SnCdK2I6 in R3, No. 146, +2% biaxial strain parallel to (0001), zero out-of-plane strain by MGGAC => theoretical Eg (direct) 2.352 eV
Cd4SrBaO6 in C2/m, No. 12 by GGA-PBEsol => ⟨d⟩ from the Cd site to its 6 NNs 2.400 Å
Co5Y2P2 in P4/mmm, No. 123, +3% biaxial strain parallel to (001), zero out-of-plane strain by SevenNet-0 (machine-learned potential) => E(ε) − E(0) 1.275 meV atom⁻¹, average in-plane normal stress (+ tensile, − compressive) 1.501 GPa
AlGa2NiRh2Ti3 in Amm2, No. 38 by SevenNet-0 (machine-learned potential) => enthalpy of formation -0.75 eV atom⁻¹
FeNaO3 in R-3, No. 148 by SOGGA => net magnetic moment μ 0.00 μB per atom
Mg5CdS5Se in P3m1, No. 156 by vdW-DF3-opt2 => enthalpy of formation -1.38 eV atom⁻¹
ZrMnPt2 in P4/mmm by GGA-PBEsol => unit-cell edge length a 3.964 Å, length of lattice vector c 3.939 Å, crystal density 14.39 g cm⁻³, mean NN distance 2.794 Å
Hg3MgTe4 in P-43m, No. 215 by r²SCAN => theoretical Eg (direct) 0.335 eV
V2MgO2F8 in C2/m, No. 12, under biaxial strain of +1% in the (001) plane by HSE06+D3 => unit-cell edge length a 8.607 Å, unit cell dimension b 6.474 Å, length of lattice vector c 7.602 Å, crystal density 2.735 g cm⁻³, mean NN distance 1.753 Å, shortest center-to-vertex distance in the O coordination polyhedron 1.544 Å
monoclinic Ag2CO3, ε_[100] = -0.75%, uniaxial by BEEF-vdW => volume 14.0 Å3/atom [experimental value: unstrained Ag2CO3 (P21/m): volume 12.57 Å³/atom (diffraction)]
Al4As3Sb in R3m, -1% uniaxial strain along [0001] by HSE => mean lateral strain ε_lat 0.206 %
HgAgCr4Se8 in F-43m, No. 216 by PET-OMat-S (machine-learned potential) => enthalpy of formation -0.45 eV atom⁻¹
Li2IrIn in I4/mmm, No. 139 by AM05 => enthalpy of formation -0.13 eV atom⁻¹
Pd5Ni5Fe2 in Pmm2, No. 25, ordered, space group Pmm2, 67% unlike pairs by PET-OMat-S (machine-learned potential) (remark: without LO-TO splitting) => highest phonon wavenumber at q = 0 (without LO–TO splitting) 253 cm^-1
C12H10Cl2HgN2O4 in P-1, at 1.5 GPa by rVV10 (remark: doubtful) => hole effective mass (harmonic mean over directions) 1.997 m_0
InSeCl7 in P1, at 1 GPa by rev-vdW-DF2 => volume 26.4 Å3/atom